Computed values

dicesium uranyl tetrachloride (No. 12) / DFT-r2SCAN (remark: doubtful: two programs disagree under PBEsol) / minimum first-shell distance around U: 1.781 Å / d_max from U to its first coordination shell: 1.781 Å
dhcp Al (P63/mmc), +2.25% biaxial strain in the (0001) plane, other dimensions held / PET-MAD-S 1.6 (machine-learned potential) (remark: without LO-TO splitting) / top zone-centre optical mode: 322 cm-1
NaPdAu3C6N6 (P312), at 16 GPa / DFT-PBEsol (remark: doubtful: the average over energy may be far from the value at the Fermi level itself, and can even change the other way) / density of states within about 0.4 eV of the Fermi energy: 0.328 states/eV per atom
MgMoN₂ (No. 194), +1% uniaxial strain parallel to [112̄0] / DFT-HSE06 / average volume per atom: 10 Å^3/atom; vs observed: unstrained MgMoN2 (P63/mmc): volume = 9.68 Å³/atom (298 K, diffraction)
Y₃ZrO (No. 221) / LAK / density of states within about 0.2 eV of the Fermi energy: 1.385 states/eV per atom
Ga₄Al₃As₇ (No. 146) / PET-MAD-S 1.6 (machine-learned potential) / θ_D^el: 344.9 K
1T-platinum(IV) sulfide, +1% equibiaxial strain in (101̄0) / GLLB-SC (remark: doubtful) / conduction-band effective mass: 0.32 m₀
Li₂CdGeS₄ (No. 121) / DFT-PBEsol / C33: 50.99 GPa / C44: 19.40 GPa / Hill-averaged Poisson ratio: 0.328 / longitudinal wave velocity of the polycrystalline aggregate: 4.558 km/s / polycrystalline transverse sound velocity: 2.307 km/s / θ_D^el: 279.4 K
Co₂Ag₃Al₃ (No. 123), under 7.5 GPa / vdW-DF-cx / density of states within about 0.2 eV of the Fermi energy: 0.501 states/eV per atom / spin polarisation near the Fermi level: 7.12 % / largest on-site spin moment: 0.286 μB
Pd₅Cu₃ (No. 123) / HSEsol / average volume per atom: 13 Å^3/atom
ordered Hf₀.₅Zr₀.₅S₁.₂₅Te₀.₇₅ (No. 6), -1.2% uniaxial strain parallel to [001] / HSE06+D3(BJ) / calculated VBM–CBM gap: 0.0 eV
NbCo₃Si₄ (No. 146) / MS-PBEl / density of states within about 0.2 eV of the Fermi energy: 0.814 states/eV per atom
C₁₀H₂₀MgO₁₂ (No. 2) / HSE06+D3(BJ) / calculated VBM–CBM gap: 4.3 eV
InAlO₃ (No. 161), -1.5% equibiaxial strain in (0001) / SCAN+rVV10 / average volume per atom: 10 Å^3/atom
HgInAsSe (No. 160) / DFT-PBEsol / G_VRH: 20.16 GPa / aggregate Young's modulus Y (VRH): 53.67 GPa / C11: 83.29 GPa / C12: 37.19 GPa / C13: 35.15 GPa / C33: 95.20 GPa
MgMnSe2 (P-4m2), -1% biaxial strain in the (001) plane / DFT-PBEsol / orientationally averaged effective hole mass (harmonic average): 0.344 m₀ / largest on-site spin moment: 4.275 μB / magneto-crystalline anisotropy energy per atom (positive values indicate an easy axis): 0.023 meV/atom / MAE per unit volume (positive for easy-axis anisotropy): 0.147 MJ/m³ / μ_orb of the most magnetic element: 0.012 μB / energy difference ΔE with respect to the unstrained lattice: 0.707 meV/atom